Benchmark for Mn2GeS4 (Pnma)

Density
- calculated, r²SCAN+rVV10: 3.7 g/cm³
- calculated, r²SCAN: 3.64 g/cm³
- lab: 3.59 g/cm³ (olivine, X-ray density)
- lab: 3.56 g/cm³ (orthorhombic, experimental)

Volume
- calculated, r²SCAN+rVV10: 19.92 Å³/atom
- calculated, r²SCAN: 20.24 Å³/atom
- lab: 20.55 Å³/atom (diffraction)